Computed values

Formula  Space group  System  Method  Remark  Result  experimental value
Ba4TiN4  P-1  -  r2SCANh  -  formation energy -1.02 eV atom⁻¹  -
Ba3 Se1 Si3 Sn1  Pnma  -  HSE06  -  calculated direct band gap 1.62 eV; calculated band gap in the presence of spin-orbit coupling 1.44 eV  -
S3 Se1 Si1 Th1  C2  (1 0 0) facet  r2SCAN  -  valence band maximum below the vacuum level 6.26 eV  -
Bi1 Se4 Sr4 Y1  I4/m  -  r2SCAN  -  formation energy -2.07 eV atom⁻¹  -
Bi1 O9 Ta3  P-3m1  -  r2SCAN  -  bulk elastic modulus 78 GPa  -
Gd2 O7 Si2  C2/m  -  r2SCAN  -  atomic volume 13.4 Å^3/atom  Gd2 O7 Si2 (P-1): volume = 12.29 Å³/atom (diffraction)
Ga1 Ni2 Si3  Pn-3m  -  r2SCAN  -  bulk elastic modulus 163 GPa  -
F6 Ni1 Zn1  R-3  -  HSEsol  -  calculated electronic band gap 3.91 eV  -
Br2 Cl1 La1  P21/m  (1 0 -2) facet  r2SCAN+rVV10  -  surface energy 0.29 J/m2  -
Sc2GeTe4  R-3m  -  r2SCAN+rVV10  -  atomic volume 29.1 Å^3/atom  -
C2 Ce1 O4 Ti4  P2/m  -  r2SCAN  -  formation energy -2.42 eV atom⁻¹  -
As5 Au2 Cs1 La8 Sn2 Te2  R-3m  -  r2SCAN+rVV10  -  formation energy -1.52 eV atom⁻¹  -
Li3 Mo4 N16 Si4 Ti3  P-3m1  -  r2SCAN  -  formation energy -1.14 eV atom⁻¹  -
LaNiPb3  Cmmm  (110) surface, no spin  r2SCAN  -  electron work function 3.86 eV  -
Ga1 N1  Pm-3n  (1 1 0) facet, slab: large  the study of adsorption in HSE06+D4 (starting from r2SCAN's structures)  -  HSE06-D4 E_ad of H -0.63 eV  -
pyrite FeS2  -  -  TASK  -  calculated electronic band gap 0.93 eV  -
Cs1 F10 La1 Y2  I4/mmm  -  G0W0@r2SCAN  -  quasi-particle gap from single-shot GW 11.69 eV  -
Al1 Bi1 O4  P-421m  -  r2SCAN  -  net spin moment 0.00 μB per atom  -
Be2 F6 Mg1  I4/mmm  -  HSE06  -  atomic volume 21.7 Å^3/atom  -
orthorhombic MnCoSi  Pnma  -  r2SCAN  -  formation energy E_f of the most favorable swap defect between two different elements 1.38 eV  -
Cu1 Ge1 Li1 Se4 Sr1  I-4  (0 0 1) facet  r2SCAN  -  surface energy 0.44 J/m2  -
As1 C1 Zr4  Cmc21  (0 0 1) facet  r2SCAN  -  surface energy 1.53 J/m2  -
Al1 O4 Ta1  P-421m  -  HSE06  -  atomic volume 10.3 Å^3/atom  Al1 O4 Ta1 (C2/m): volume = 11.73 Å³/atom (diffraction)
Au1 B8 Fe7 Ni1  Pmmn  (0 0 1) facet, slab: large  r2SCAN  -  adsorption energy E_ads of F at the r2SCAN level 0.29 eV  -
Sr2Ta2O7  Cmcm  -  r2SCAN+rVV10  -  formation energy -3.38 eV atom⁻¹  -
ordered Cd0.75Zn0.25P2  P21  neutral missing cadmium atom (v_{Cd}), under cadmium-rich conditions  r2SCAN  -  energy of formation 2.95 eV  -
TlSe-type TlInS2  -  -  HSE06  -  hole Fermi surface complexity factor (HSE06) 1.4; smallest principal hole effective mass (HSE06) 0.46 m0; HSE06 hole effective mass along the heaviest direction 2.36 m0; smallest HSE06-calculated vertical energy distance from the hole band to the next band near the VB edge 1.01 eV; assured p-type complexity factor at the HSE06 level 1.4; assured HSE06 hole DOS effective mass 0.79 m0  -
LiAl5Sb4Te2  C2  -  r2SCAN+rVV10  -  bulk elastic modulus 47 GPa  -
Zr4Pb3CN  P63mc  -  r2SCAN  -  formation energy -0.79 eV atom⁻¹  -
Al2 Ni3 Te2  R-3m  -  PBEsol  -  formation energy -0.46 eV atom⁻¹  -
N6 Zr5  R-3m  (0001) facet  r2SCAN  on (0001), O next to Zr, H to N  activation barrier E_a for dissociative adsorption of H2O(g) calculated with the r2SCAN functional 0.27 eV; dissociation barrier of adsorbed H2O (r2SCAN) 0.67 eV; r2SCAN transition-state energy for H2O dissociation 0.27 eV  -
Mn2TiSi  Fm-3m  -  r2SCAN  -  crystal density 6.49 g/cm^3; E_compound − E_competing phases 90 meV/atom; atomization energy per atom 4.36 eV atom⁻¹; total DOS at the Fermi energy 0.64 per eV per atom  -